Tl5Cu14Se10 (C2/m): theory against experiment

Volume: calculated: r2SCAN+rVV10 19.49 Å³/atom; r2SCAN 20.04 Å³/atom | expt.: 20.10 Å³/atom (293 K, diffraction)